Computed values

La6AlSn in P4/mmm / PBEsol / formation energy: -0.36 eV per atom
Pd<sub>8</sub>SiGe<sub>3</sub> in P-6m2 / LAK (remark: doubtful: it includes the strain energy of another functional's geometry) / formation energy: -0.31 eV per atom
BaCaTi<sub>2</sub>O<sub>6</sub> in P4mm / PBE / formation energy: -3.10 eV per atom
WMoS<sub>2</sub>Se<sub>2</sub> in P-6m2 / rev-vdW-DF2 / formation energy: -0.78 eV per atom
EuIrAs in P213 / PBE+U / formation energy: -0.78 eV per atom
antiperovskite Sc<sub>3</sub>AlC in Pm-3m / rSCAN / formation energy: -0.73 eV per atom
ScAl<sub>3</sub>O<sub>6</sub> in R3 / r²SCAN / formation energy: -3.40 eV per atom
Rb<sub>2</sub>Bi<sub>3</sub> in Fmmm / r²SCAN / formation energy: -0.39 eV per atom
SnGeBiSb<sub>3</sub>Te<sub>8</sub> in Pm / PBE / formation energy: -0.03 eV per atom
Ga<sub>4</sub>As<sub>2</sub>N<sub>3</sub>Sb<sub>3</sub> in Cm / rSCAN (remark: doubtful: it includes the strain energy of another functional's geometry) / formation energy: 0.07 eV per atom
Ni2Ti2P3F3 in R3 / PBEsol (remark: doubtful: it includes the strain energy of another functional's geometry) / formation energy: -1.31 eV per atom
Sc<sub>3</sub>YAlN<sub>5</sub> in R3m / RPBE (remark: doubtful: it includes the strain energy of another functional's geometry) / formation energy: -1.46 eV per atom
SnPtS<sub>2</sub>Se<sub>2</sub>, sheet / rSCAN (remark: doubtful: it includes the strain energy of another functional's geometry) / formation energy: -0.47 eV per atom
RuCo<sub>2</sub>PdSi<sub>8</sub> in Pmmm / MACE-MPA-0 (machine-learned potential) / formation energy: -0.38 eV per atom
LiBeN in P2<sub>1</sub>/c / PBE+D4 (remark: doubtful: it includes the strain energy of another functional's geometry) / formation energy: -0.96 eV per atom
Li7Pb2 in Cmmm / PBE / formation energy: -0.32 eV per atom
SnGe<sub>2</sub>SiO<sub>8</sub> in Pmmn / MACE-MPA-0 (machine-learned potential) / formation energy: -1.98 eV per atom
L11 PtCu / PBE (remark: doubtful: it includes the strain energy of another functional's geometry) / formation energy: -0.14 eV per atom
Sc<sub>2</sub>GaAlO<sub>6</sub> in R3 / PBEsol / formation energy: -3.01 eV per atom
Eu<sub>4</sub>CoIn in F-43m / PBE+U / formation energy: -0.06 eV per atom
kesterite-type CZTS / SCAN (remark: doubtful: it includes the strain energy of another functional's geometry) / formation energy: -0.56 eV per atom; vs experimental value: formation enthalpy -467.6 kJ/mol
Au2Zn in Fd-3m / PBEsol / formation energy: 0.14 eV per atom
Sc<sub>2</sub>AlInN<sub>4</sub> in Cm / LDA (remark: doubtful: it includes the strain energy of another functional's geometry) / formation energy: -1.51 eV per atom
Al<sub>8</sub>As<sub>7</sub>Sb in Pm / LDA (remark: doubtful: it includes the strain energy of another functional's geometry) / formation energy: -0.41 eV per atom